LaAu2Si2 [I4/mmm], Ag substituting for Au, 1 in 10 by PBE -> lattice constant a 4.383 angstrom, lattice parameter c 10.32 angstrom, average of the 4 shortest interatomic distances from the doping site 2.631 angstrom, per-atom volume change ΔV/V_0 0.019 %
PtNiSi₂(100) surface [Pmn2₁], 3.5 Å film by PBEsol -> electron work function 4.86 eV
iron (Fe) [Fm3̄m], (001) slab, 8.5 Å film by PBEsol (remark: doubtful) -> electron work function 5.01 eV [measured: Fe (Im-3m): work function = 4.67 eV ((001) face)]
potassium fluoride (KF), (001)-oriented film, about 14 Å thick by PBE -> electron affinity (EA) 0.81 eV
indium bismuthide (InBi) [P4/nmm] by PBEsol -> V/N 29.3 Å^3/atom [measured: volume = 29.88 Å³/atom (diffraction)]
Ge₅STe₄(010) surface [Cm], 4.1 Å film by HSE06 -> VBM depth below vacuum 4.76 eV
cubic lead fluoride by PBE -> shear modulus (VRH average) 19.51 GPa, Hill-averaged Young's modulus 54.07 GPa, elastic constant C11 111.2 GPa, elastic constant C12 62.59 GPa, elastic constant C44 16.85 GPa, ν_VRH 0.386 [measured: shear modulus = 22.43 GPa (fluorite, single crystal, 298 K, Hill average of single-crystal constants, resonance), Young's modulus = 60.6 GPa (β), C11 = 88.8 GPa (fluorite, single crystal), C12 = 47.2 GPa (fluorite, single crystal), C44 = 24.54 GPa (cubic, single crystal, 300 K), Poisson's ratio = 0.333 (fluorite, 300 K, Hill average of single-crystal elastic constants, ultrasonic pulse)]
Ta₃Ga₂ [P4/mbm], substitutional Pb on the Ga site, 1 in 12 by PBEsol (remark: doubtful: it includes the strain energy of another functional's geometry) -> energy of substitution 2.85 eV
W5Mo2 [Fmmm], (100) surface, 4.8 Å film by EAM (force field) -> surface energy γ 2.84 J m-2
silver(III) oxide (Ag₂O₃) [Fdd2], neutral missing O atom (2-fold site), 30-atom cell, Ag-rich by LDA (remark: doubtful: it includes the strain energy of another functional's geometry) -> E_f 0.54 eV
Sn3SSe5 [Cm] by PBE+D3(BJ) -> hole effective mass m_h* harmonically averaged over directions 0.576 m_0
Mo4S3TeSe4 [Pm] by LDA -> V/N 19.5 Å^3/atom